## Mg2As2O7 [C2]
r2SCAN meta-GGA results
volume: 11.8 Å³/atom
experiment: Mg2As2O7 (C2/m): volume = 11.77 Å³/atom (diffraction)

## AlGa₂S₄ [P3̄m1]
r2SCAN+rVV10 results
volume: 20.4 Å³/atom

## CdGa2Se4 [R3]
r2SCAN+rVV10 results
volume: 27.1 Å³/atom
experiment: CdGa2Se4 (I-4): volume = 25.28 Å³/atom (diffraction)

## WTi₄C₄N [Cmcm]
r2SCAN meta-GGA results
volume: 10.0 Å³/atom

## CaRb₂SiO₄ [Pca2₁]
r2SCAN meta-GGA results
volume: 17.7 Å³/atom

## GeSe₂ [P2₁/c]
r2SCAN+D4 results
volume: 28.0 Å³/atom

## BiY₄Se₄ [I4/m]
r2SCAN meta-GGA results
volume: 28.2 Å³/atom

## BS [R3̄m]
HSE06 hybrid DFT results
volume: 16.0 Å³/atom

## Ho2YbN2 [P-3m1]
r2SCAN+D4 results
volume: 17.8 Å³/atom

## ZnMgSi₂O₆ [R3]
r2SCAN meta-GGA results
volume: 8.9 Å³/atom

## GaTc₃Y₂ [P6₃/mmc]
r2SCAN meta-GGA results
volume: 18.4 Å³/atom

## ZrGe₂ [Fddd]
r2SCAN meta-GGA results
volume: 18.1 Å³/atom
experiment: ZrGe2 (Cmcm): volume = 17.78 Å³/atom (diffraction)

## Hf₃N₂ [R3m]
r2SCAN meta-GGA results
volume: 13.9 Å³/atom

## Ni₃Gd [P3m1]
r2SCAN meta-GGA results
volume: 14.3 Å³/atom
experiment: Ni3Gd (R-3m): volume = 14.70 Å³/atom (diffraction)

## Ir₂VN [R3m]
r2SCAN meta-GGA results
volume: 11.5 Å³/atom

## Ti₃SiB₅ [Cmcm]
r2SCAN meta-GGA results
volume: 9.3 Å³/atom

## FeKP₂O₇ [P2₁/c]
r2SCAN+U results
volume: 13.3 Å³/atom
experiment: volume = 13.10 Å³/atom (diffraction)

## LuB3C3 [P-62m]
r2SCAN meta-GGA results
volume: 10.9 Å³/atom

## Bi₄TlK₅S₁₀ [R3̄m]
r2SCAN+rVV10 results
volume: 26.4 Å³/atom

## Cu₂La₄Te₃ [C2/m]
r2SCAN meta-GGA results
volume: 29.9 Å³/atom

## Cd₂HgMgS₄ [I4̄2m]
HSEsol results
volume: 24.1 Å³/atom

## TaFe₂Ge [Fm3̄m]
r2SCAN meta-GGA results
volume: 13.0 Å³/atom

## MoLaO₄Cl [Pc]
r2SCAN meta-GGA results
volume: 16.1 Å³/atom

## AuPt₇Cu₆Ca₂O₂₄ [P1̄]
r2SCAN+U results
volume: 10.6 Å³/atom